First-principles data

Within GGA-PBEsol, cobalt disilicide in P-3m1, no. 164 (with the lattice vectors of CoGe2) is found to have a theoretical bandgap energy of 0.00 eV.

Within PBE0@PBE, hafnium(IV) chloride in P2/c, no. 13 (+1.5% biaxial (001) strain at constant perpendicular cell length) is found to have a theoretical bandgap energy of 6.27 eV.

PbZnS2 in R-3m, no. 166 was studied in GGA-PBE (remark: doubtful: so small a gap may close between the k-points), where its theoretical bandgap energy equals 0.06 eV.

Within GGA-PBEsol, TiTaGeSi3 in C2 (at 4.5 GPa) is found to have a theoretical bandgap energy of 0.00 eV.

Within GGA-PBE, Ag2GaAlS4 in I-4, no. 82 is found to have a theoretical bandgap energy of 1.40 eV.

Within GGA-PBEsol, Sr2TiIrS6 in I4/m (at 6 GPa) is found to have a theoretical bandgap energy of 0.00 eV.

Ni3O4 in Fd-3m (+1% biaxial strain in the (001) plane) was studied in r²SCAN, where its theoretical bandgap energy equals 0.00 eV.

Within revPBE, Mg3ZnO4 in P4/mmm, no. 123 is found to have a theoretical bandgap energy of 2.78 eV.

Within GGA-PBE, Ti3VO8 in Immm, no. 71 (uniaxial strain ε = -0.5% along [010]) is found to have a theoretical bandgap energy of 0.00 eV.

Within PBE+D3(BJ), W3NbS4Te4 in P3m1, no. 156 (+2.4% biaxial (0001) strain at constant perpendicular cell length) is found to have a theoretical bandgap energy of 0.00 eV.

Hg5Se2Te3 in I-4m2, no. 119 was studied in PBE0, where its theoretical bandgap energy equals 0.44 eV.

InGaAs2 in R-3m, no. 166 (with the lattice vectors of InGaP2) was studied in PW91+SOC, where its theoretical bandgap energy equals 0.00 eV. In experiments on Ga0.5In0.5As (alloy), the band gap is 0.8 eV (polycrystal, 100 K, direct, n = 5e16 to 2.5e18 cm-3, photoconductivity).

A two-dimensional (2D) nanosheet of thallium phosphide was studied in WC, where its theoretical bandgap energy equals 0.00 eV.

AlNbN2Br2 in Pm, no. 6 (ε_biax = +0.5% in the (100) plane) was studied in PBE0@PBE, where its theoretical bandgap energy equals 3.10 eV.

Within r2SCAN0, BaPbSn2O6 in P4/mmm, no. 123 (with the lattice vectors of BaPbTi2O6) is found to have a theoretical bandgap energy of 5.13 eV.

Within DFT-LDA, α-Al2O3 in R-3c (at 10 GPa) is found to have a theoretical bandgap energy of 6.85 eV. In experiments on Al2O3 (R-3c) at ambient pressure, the band gap is 9.0 eV.

A sheet of GeBiSbTe4 (+1% biaxial strain in its plane) was studied in HSE06@PBE (remark: doubtful: the k-points may have missed a band edge, or a crossing of bands), where its theoretical bandgap energy equals 0.62 eV.

Within HSE06+D3(BJ), Mg2AsI in R3m, no. 160 is found to have a theoretical bandgap energy of 1.52 eV.

Within PBE+D3, GaAl2As3 in P3m1 is found to have a theoretical bandgap energy of 1.02 eV.

Within HSE, Pb2TiSnO6 in P4mm, no. 99 is found to have a theoretical bandgap energy of 2.92 eV.

Within HSE06@PBE, lithium tellurite in C2/c, no. 15 is found to have a theoretical bandgap energy of 4.62 eV.

MoSTe in P-3m1, no. 164 (ε_biax = -3% in the (0001) plane) was studied in HSE, where its theoretical bandgap energy equals 0.45 eV.

Rb2SnCl6 in Fm-3m (on the lattice of Rb2SnBr6) was studied in DFT-LDA, where its theoretical bandgap energy equals 2.57 eV.

BaTiO3 in Pm-3m (on the lattice of SrTiO3) was studied in HSE03, where its theoretical bandgap energy equals 3.10 eV. As measured, unstrained BaTiO3 (Pm-3m) has a band gap of 3.41 eV (thermal gap from high-temperature equilibrium conductivity (above 600 C), conductivity minimum vs PO2).

SrPbTi2O6 in I-42m (+4.5% biaxial strain in the (001) plane) was studied in r2SCAN+rVV10, where its theoretical bandgap energy equals 2.03 eV. Experimentally, Pb0.5Sr0.5TiO3 (alloy) has an optical gap of 3.55 eV (film).

YLuO3 in P-3m1, no. 164 (+1% biaxial (0001) strain at constant perpendicular cell length) was studied in HSE06@PBE, where its theoretical bandgap energy equals 6.02 eV.

Within HSE06@PBE, Mg2GeSiO6 in Cc, no. 9 (uniaxial strain ε = +3.6% along [010]) is found to have a theoretical bandgap energy of 5.47 eV.

Ta2W2Ge3Si5 in Pm (+1.2% uniaxial strain along [001]) was studied in GGA-PBEsol, where its theoretical bandgap energy equals 0.00 eV.

Within PBE0, Al6P3As2Sb in P3m1, no. 156 is found to have a theoretical bandgap energy of 1.77 eV.

cubic barium zirconium oxide (external pressure of 1.5 GPa) was studied in GW (G0W0@PBE), where its theoretical bandgap energy equals 4.64 eV. In experiments on BaZrO3 (Pm-3m) at ambient pressure, the band gap is 5.02 eV (powder, diffuse reflectance).

Within TPSS, ilmenite-type calcium metastannate is found to have a theoretical bandgap energy of 3.07 eV. When CaSnO3 (R-3) is measured, the band gap is 4.4 eV (powder, optical absorption).

Within r²SCAN, ScAlN2 in R-3m (+2% uniaxial strain along [11-20]) is found to have a theoretical bandgap energy of 1.16 eV.